Simulation summary

crystal	symmetry	case	lab value	theory	remark	result
LiGaO2 (lithium gallium oxide)	I-42d	-	LiGaO2 (Pna21): thermal conductivity = 17 W/(m K) (single crystal, 295 K, 3-omega)	GGA-PBEsol	-	lowest optical phonon at the zone centre (negative if imaginary) 204.3 cm⁻¹; mean lattice thermal conductivity at 300 K 22.71 W/(m K); lattice thermal conductivity across the c axis at 300 K 19.27 W/(m K); lattice thermal conductivity along the c axis at 300 K 29.59 W/(m K); mean lattice thermal conductivity at 300 K with a single isotope of each element 23.31 W/(m K)
CuBiZrS4	Imma	at 0.5 GPa	-	SevenNet-0 (machine-learned potential)	-	volume 22.4 Å³ per atom
MgCo3Mn6O16	P3m1	-	-	HSE06	not the ground state; doubtful: the cells may be in different spin or electronic states, so their differences needn't come from the stated change	computed band gap 1.52 eV
ZrSiP2	Pm	-	-	r²SCAN	-	volume 17.0 Å³ per atom
Ge4Sn3C	Pm	-	-	r²SCAN	-	highest zone-centre vibration of the computed cell 516.1 cm⁻¹
cinnabar cadmium telluride	P3_121	-	CdTe (F-43m): band gap = 1.5 eV (bulk)	r²SCANh	-	computed band gap 1.19 eV
Hg2Sn4Se5Te	P3m1	-	-	MACE-MPA-0 (machine-learned potential)	-	formation energy -0.31 eV per atom
SrMg4AsP7	P1	-	-	r²SCAN	-	hole mass (harmonic mean over directions) 0.623 m_e; highest zone-centre vibration of the computed cell 520.5 cm⁻¹; energy of mixing from Sr5AsP7 and Mg5AsP7 in the Cm structure 12.76 meV/atom
Sr3CaO4	Cmmm	-	-	MS-PBEl	doubtful	mean electron effective mass 0.55 electron masses
CaAgSeBr	R-3m	-	-	r²SCAN+rVV10	-	volume 26.3 Å³ per atom
PbSi3	P-6m2	-	-	rMS-RPBEl	-	density of states within about 0.2 eV of the Fermi level 0.166 states/eV per atom
NbSiP	P4/nmm	-	-	HSE06	-	lowest optical phonon at the zone centre (negative if imaginary) 109.2 cm⁻¹
ordered Sn0.125Ge0.125Si0.75	Pmm2	+4.5% shear strain between [010] and [001]	-	SevenNet-0 (machine-learned potential)	-	energy relative to the unstrained cell 5.511 meV/atom; shear stress 1.782 GPa
Cs2TlCl3	Immm	+0.75% biaxial strain in the (001) plane	-	r²SCAN	without LO-TO splitting	highest zone-center phonon frequency 128 cm⁻¹
MoNb2AlC2	P3m1	-	-	r²SCAN	-	volume 13.1 Å³ per atom
SrRu2As2	I4/mmm	-	-	TPSS	-	density of states within about 0.2 eV of the Fermi level 0.364 states/eV per atom
VRuCu2	P4/mmm	-	-	r²SCAN	-	volume 12.4 Å³ per atom
GaAlB2P4	Pm	-	-	r²SCAN	-	formation energy -0.26 eV per atom
Ag3AuSe2	R32	+2% uniaxial strain along [11-20], other dimensions held	-	optB86b-vdW	-	density of states within about 0.2 eV of the Fermi level 0.066 states/eV per atom
MgZn5Te6	P3m1	-	-	GGA-PBEsol	-	formation energy -0.46 eV per atom
La2Se3 (lanthanum sesquiselenide)	C2/m	-	-	GGA-PBEsol	without LO-TO splitting	highest zone-center phonon frequency 177 cm⁻¹
Zr2SbS	R3m	-	-	BLYP	-	density of states within about 0.2 eV of the Fermi level 0.593 states/eV per atom; mean Fermi velocity 4.771 10⁵ m/s
Sn5Ge2Si3	R3m	-	-	PET-OMAD-S (machine-learned potential)	-	volume 27.5 Å³ per atom
trigonal lithium hexafluorozirconate	-	-	-	HSE06	-	computed band gap 9.15 eV